Calculated properties

Crystal, Symmetry, Case, Method, Remark, Result, observed
(001) O₅TaV surface, P2₁/m, 12.4 Å thick film, PBEsol+U, -, ionization potential 5.6 eV, -
sulvanite (Cu₃S₄V), -, "vanadium-site Mo (Mo_V), 1 out of 4", MACE-MPA-0 (machine-learned potential), -, substitution energy 1.4 eV, -
(100) Mo₅Ti surface, P2/m, 8.3 Å thick film, MACE-MPA-0 (machine-learned potential), -, surface energy 3.3 J/m², -
Cs4Na3LiSi2O8, P1, -, TPSS, doubtful: it includes the strain energy of another functional's geometry, energy of mixing from Cs2Li2SiO4 and Cs2Na2SiO4 in the P-1 structure 7.758 meV/atom, -
Ag, R-3m, "(0001) surface, 21.3 Å film", PET-OMat-S (machine-learned potential), -, surface energy 0.7 J/m², Ag (Fm-3m): mean surface energy = 1.12 J/m² (polycrystal)
Al₅BN₆, P-62m, -, rVV10, -, volume 13 Å³ per atom, -
WMoSe3Te, C2/m, -, SevenNet-l3i5+D3(BJ) (machine-learned potential), without LO-TO splitting, highest zone-center phonon frequency 320 cm⁻¹, -
BiO₆PbSb, P312, -, PBE0@PBE, doubtful, theoretical widest gap near the Fermi level 2.575 eV, -
rock-salt ZrN, Fm-3m, "neutral N interstitial, 32-atom cell", r2SCAN meta-GGA, -, density of states within about 0.4 eV of the Fermi level 0.317 states/eV per atom, -
ordered Hf₀.₂₅Ti₀.₇₅N, Cmmm, "N-site O (O_N) (next to 1 Hf and 5 Ti), 25% O doping", MS2, -, density of states within about 0.4 eV of the Fermi level 0.367 states/eV per atom, -
(110) Al₂LiNi surface, Fm-3m, 8.3 Å thick film, PET-OMat-S (machine-learned potential), -, surface energy 1.2 J/m², -
Pd6GeSi2, P-62m, -, optB88-vdW, -, density of states within about 0.2 eV of the Fermi level 0.234 states/eV per atom, -
Al₂CuNi, Cm, -, DFT (PBE), -, volume 13 Å³ per atom, -
CdZnSSe, Pmm2, "neutral Se-on-S antisite, under +0.75% of biaxial strain in the (100) plane ({100} on the underlying tetragonal axes), 32-atom cell", DFT (PBEsol), -, theoretical widest gap near the Fermi level 0.817 eV; theoretical gap between filled and empty levels 0.817 eV, "Cd0.5Zn0.5S0.5Se0.5 (wurtzite, P63mc): band gap = 2.43 eV (film, 300 K, optical transmission)"
ordered Mg₀.₅Cd₀.₅S, P3m1, -, PBE0@PBE, -, theoretical band gap 3.6 eV, -
Pb2AlGa3O8, P1, -, DFT-LDA, doubtful, hole mass (harmonic mean over directions) 1.984 m_e, -